Computed values

Cu2WS4 (space group P-42m), sheet, 3 layers by HSE06 → ionization potential 6.5 eV
In2GaAs2Sb (space group P3m1), (11-20) surface, 6.5 Å film by PBE+D4 → ionization potential 4.8 eV
HfGeO$_{4}$(100) surface (space group Cmmm, No. 65), film 12.9 angstroms in thickness by HSE06@PBE → ionization potential 9.1 eV
PbZnS$_{2}$(010) surface (space group Cm, No. 8), film 5.7 angstroms in thickness by PBEsol (remark: doubtful: the cells may differ in a second way, such as a distortion that only some of them made, so their differences needn't come from the stated change) → ionization potential 5.1 eV
Bi$_{2}$SSe$_{2}$ (space group R$\bar{3}$m, No. 166), two-dimensional crystal, 2 monolayers by HSE06 → ionization potential 5.9 eV
monoclinic Cu$_{2}$SnS$_{3}$(010) surface, film 11.4 angstroms in thickness by PBEsol → ionization potential 5.0 eV [experimental value: Cu2SnS3 (Cc): ionisation energy 5.18 eV (powder, photoemission yield spectroscopy)]
H$_{5}$As$_{3}$O$_{10}$ (space group P$\bar{1}$, No. 2), two-dimensional crystal, 2 monolayers by rev-vdW-DF2 → ionization potential 7.7 eV
GaNbO4 (space group C2/m), (001) surface, 12.6 Å film by HSE06@PBE → ionization potential 8.1 eV
Ta$_{2}$O$_{5}$(010) surface (space group Pmmn, No. 59), film 6.6 angstroms in thickness by revPBE → ionization potential 5.3 eV
GaAlNAs (space group P3m1), (11-20) surface, 7.2 Å film by PBE+D3(BJ) → ionization potential 5.0 eV
Sc2O3 (space group R-3c), (10-11) surface, 4.4 Å film by PBE → ionization potential 5.0 eV
antifluorite Li$_{2}$O(111) surface, film 10.6 angstroms in thickness by r²SCAN → ionization potential 4.1 eV
Ta$_{2}$ZnS$_{4}$ (space group P$\bar{3}$m1, No. 164), two-dimensional crystal, number of layers: 1 by r²SCAN → ionization potential 5.6 eV
anhydrite (CaSO4) (space group Cmcm), (100) surface, 7.0 Å film by PBE0@PBE → ionization potential 9.2 eV
α-As2Te3 (space group C2/m), sheet, 2 layers by PBE+D3(BJ) → ionization potential 4.7 eV
2H-WTe$_{2}$, two-dimensional crystal, 3 monolayers by rev-vdW-DF2 → ionization potential 4.8 eV
PtS (space group P42/mmc), (101) surface, 15.3 Å film by PBE0@PBE → ionization potential 6.7 eV
beta-Si3N4 (space group P63/m), (0001) surface, 4.4 Å film by PBEsol → ionization potential 5.9 eV
Ga$_{2}$AlNP$_{2}$(11$\bar{2}$0) surface (space group P3m1, No. 156), film 7.3 angstroms in thickness by PBE+D3(BJ) → ionization potential 5.5 eV
C$_{7}$Si(11$\bar{2}$0) surface (space group P3m1, No. 156), film 6.6 angstroms in thickness by HSE06 (remark: doubtful: the step to a band edge, which was taken from another method's bands, may not hold here) → ionization potential 5.2 eV
MoWS$_{4}$ (space group C2/m, No. 12), two-dimensional crystal, 2 monolayers by LDA → ionization potential 5.6 eV
InAlO$_{3}$(010) surface (space group Cc, No. 9), film 6.1 angstroms in thickness by PBE+D3 → ionization potential 6.4 eV
SnHfO$_{4}$(110) surface (space group I4$_{1}$md, No. 109), film 7.3 angstroms in thickness by PBE0@PBE → ionization potential 9.3 eV
α-PbO2-type SnO$_{2}$(001) surface (space group Pbcn, No. 60), film 13.1 angstroms in thickness by PBEsol → ionization potential 7.3 eV [experimental value: SnO2 (rutile, P42/mnm): ionisation energy 8.5 eV]
AgCu$_{3}$O$_{2}$, (0001)-oriented slab, thickness ≈ 12 Å, indices referred to the ordered cell, Se substituted for the outermost O by PBE → ionization potential 5.0 eV
CdGeO$_{3}$(11$\bar{2}$0) surface (space group R$\bar{3}$c, No. 167), film 5.3 angstroms in thickness by HSE06@PBE → ionization potential 7.4 eV
Rb$_{2}$SiF$_{6}$(110) surface (space group Fm$\bar{3}$m, No. 225), film 6.1 angstroms in thickness by r²SCAN → ionization potential 8.5 eV
wurtzite SiC(10$\bar{1}$0) surface, d$_{slab}$ = 13.4 Å, hydrogen termination by WC → ionization potential 4.9 eV
InGa$_{4}$As$_{5}$(100) surface (space group Imm2, No. 44), film 6.2 angstroms in thickness by PBE → ionization potential 5.0 eV
B1 KF(001) surface, film 16.0 angstroms in thickness by HSE06 → ionization potential 7.5 eV [experimental value: KF (Fm-3m): ionisation energy 10.44 eV (photoelectric threshold)]
PbSnSe2 (space group P4/nmm), (100) surface, 6.5 Å film by SCAN → ionization potential 4.7 eV
BC8 Si(001) surface, d$_{slab}$ = 13.3 Å, hydrogen termination by PBE → ionization potential 4.2 eV